Simulation summary

With PET-OMat-S (machine-learned potential), we obtain for Cu₂Ge (Fm3̄m) (remark: without LO-TO splitting) a maximum zone-center phonon frequency (no LO-TO splitting) of 222 cm⁻¹.
Calculations on InNbO4 (P2/c) with HSE06 (remark: without LO-TO splitting) yield a maximum zone-center phonon frequency (no LO-TO splitting) of 825 cm⁻¹. Measurements on it find a highest zone-centre phonon of 817 cm⁻¹ (powder, Raman spectroscopy).
With PBEsol, we obtain for LuIn₂GaO₆ (P6̄m2) (remark: without LO-TO splitting) a maximum zone-center phonon frequency (no LO-TO splitting) of 679 cm⁻¹.
With r²SCAN, we obtain for In₃GaP₂Sb₂ (Cm) (pressure: 2 GPa) (remark: without LO-TO splitting) a maximum zone-center phonon frequency (no LO-TO splitting) of 334 cm⁻¹.